Calculated properties

## calcium lead tungsten oxide (CaPb₂WO₆) in C2/m
HSE06 results
V/N: 14.2 Å3/atom

## zirconium cobalt arsenide (ZrCoAs) in F4̄3m
r2SCAN results
V/N: 16.3 Å3/atom

## La₃YO₄Br₂I₂ in I4mm
LDA results
V/N: 21.8 Å3/atom

## L12 CrNi₃
PBEsol results
V/N: 10.7 Å3/atom

## gold gallium telluride (AuGaTe₂) in I4̄2d, ε_[110] = +3.6%, uniaxial
r2SCAN results
V/N: 30.4 Å3/atom

## SrMgCdAs₂O₈ in R3
r2SCAN results
V/N: 12.6 Å3/atom

## In₂Al₂N₃As in Cmm2
HSE06 results
V/N: 15.3 Å3/atom

## rutile SnO₂ in P4₂/mnm, ε_[110] = -3%, uniaxial
PBEsol results
V/N: 12.0 Å3/atom
experimental value: unstrained SnO2 (P42/mnm): volume = 11.92 Å³/atom (diffraction)

## TaRh2Zn in P4/mmm
PET-MAD-S 1.6 (machine-learned potential) results
V/N: 14.6 Å3/atom

## Cu3Au-type Mn₃Ge, ε_[001] = -1.2%, uniaxial
HSE06 results
remark: doubtful
V/N: 16.7 Å3/atom

## Cs₃RbAs₄H₄ in P1, under 2 GPa
r2SCAN results
V/N: 24.9 Å3/atom

## cesium lead bromide (Cs₂PbBr₄) in C2/m, -2% (010) biaxial strain
PBEsol results
V/N: 37.7 Å3/atom

## tantalum niobium molybdenum phosphide (TaNbMoP₃) in R3
PBEsol results
V/N: 15.0 Å3/atom

## intermetallic Hf₃Ag in P4/mmm
LAK results
V/N: 22.0 Å3/atom

## scandium niobium tin germanide (Sc₄Nb₄Sn₃Ge) in I4mm
vdW-DF3-opt1 results
V/N: 20.4 Å3/atom

## CaZrIr in P4/nmm
LDA results
V/N: 23.2 Å3/atom

## Ta3Ag in Cmmm
HSEsol results
V/N: 17.4 Å3/atom

## ScInBiO2 in I4mm, -2.4% biaxial strain in the (001) plane
r2SCAN results
V/N: 17.7 Å3/atom

## barium lead oxide (BaPb₂O₃) in Imma
HSE06 results
V/N: 23.3 Å3/atom

## intermetallic TiTaNbAl₉ in Fmm2
r2SCAN results
V/N: 15.7 Å3/atom

## zirconium titanium arsenide (ZrTiAs₂) in P3̄m1
PET-OMat-S (machine-learned potential) results
V/N: 19.1 Å3/atom

## HfZr3Au8 in Immm
PET-OMAD-S (machine-learned potential) results
V/N: 18.1 Å3/atom

## CsAgC2 in P4/mmm
PBEsol results
V/N: 29.5 Å3/atom

## intermetallic CaPdCu₄ in F4̄3m
r2SCAN results
V/N: 14.4 Å3/atom